Simulation summary

Al5 Fe1 [P-62m], NSP calculation / DFT-r2SCAN / density of states within about 0.4 eV of the Fermi level: 0.475 states/eV per atom / energy relative to the ferromagnetic start: 59.16 meV per Fe atom
Co2 Hf2 In1 Ir2 Pb1 [P-4m2] / DFT-r2SCAN / volume: 17 Å³/atom
N1 Sc6 Sn2 [P-3m1] / SevenNet-0 (machine-learned potential) / shear modulus (Hill average): 17.57 GPa / Young's modulus (Hill average): 49.17 GPa / elastic constant C11: 114.0 GPa / elastic constant C12: 72.50 GPa / elastic constant C13: 63.98 GPa / elastic constant C33: 105.2 GPa
Lu3In3Se2S4 [P1] / DFT-HSE06 / calculated band gap: 1.2 eV
Hf2V3Rh [R-3m] / DFT-HSE06 / calculated band gap: 0.0 eV
molybdenum phosphide (MoP) [P63/mmc], under biaxial strain of -1% in the (0001) plane / PET-OMat-S (machine-learned potential) (remark: without LO-TO splitting) / highest zone-center phonon: 454 cm-1 [observed: unstrained MoP (P-6m2): highest zone-centre phonon 409 cm⁻¹ (single crystal, Raman at room temperature)]
Al2SiO5 [Pnnm], +3.6% shear strain between [100] and [001] / rigid-ion Morse (force field) / energy relative to the unstrained cell: 2.838 meV/atom / shear stress: 2.404 GPa
NiAs-type titanium monotelluride / PBEsol+DMFT / largest lasting moment of a d shell in the paramagnet: 0.385 μB / largest instantaneous moment of a d shell: 1.768 μB / mass enhancement of the quasiparticles: 1.456
B1 Co6 Sn2 [P-62m] / DFT-PBEsol / formation energy: 0.0 eV/atom
ordered Sn0.75Si0.25O2 [I-42m] / MACE-MPA-0 (machine-learned potential) / formation energy: -1.9 eV/atom
N2 O1 S1 Sb2 Th4 [C222] / LDA (VWN) (remark: doubtful: the gap is so narrow that the bands may be inverted) / electron effective mass: 0.24 m_e
Co1 Fe5 Pt4 [P4/mmm] / HSEsol / density of states within about 0.2 eV of the Fermi level: 0.379 states/eV per atom / spin polarisation near the Fermi level: -49.72 % / largest spin moment on one atom: 3.503 μB
S1 Se1 Ti1 [I212121], -1% [010] uniaxial strain / DFT-r2SCAN / hole mass (harmonic mean over directions): 0.985 m_e / energy relative to the unstrained cell: 0.241 meV/atom / uniaxial stress, positive in tension: -0.160 GPa
Ti3Sn [Pm-3m], +3.38% shear strain between [110] and [001] / PBEsol+DMFT / largest lasting moment of a d shell in the paramagnet: 0.382 μB / largest instantaneous moment of a d shell: 1.700 μB / mass enhancement of the quasiparticles: 1.358
Ag1 Cu2 O10 S2 [C2/m], -2% [010] uniaxial strain / DFT-r2SCAN / volume: 12 Å³/atom
Pb2 Sr1 Te3 [P-3m1] / DFT-r2SCAN / onset of strong absorption (10 per μm): 2.174 eV / reflectance at 589 nm: 43.37 % / refractive index at 589 nm: 4.839 / extinction coefficient at 589 nm: 0.299 / refractive index at 193 nm: 0.914 / extinction coefficient at 193 nm: 1.304